Crystal; Symmetry; System; Method; Bulk modulus K [GPa]; measured
ordered Al2BiAs0.5Sb0.5; P-42m; -; PET-OMAD-S (machine-learned potential); 48; -
NiO; R-3m; -; SevenNet-l3i5 (machine-learned potential); 159; bulk modulus = 170.99 GPa (trigonal, single crystal, 296 K, isothermal, Hill average, ultrasonic pulse)
Ga2InAs3; Imm2; fixed InGa2P3 cell; PET-OMat-S (machine-learned potential); 96; -
B2 TiCo; Pm-3m; -; RPBE; 153; bulk modulus = 154 GPa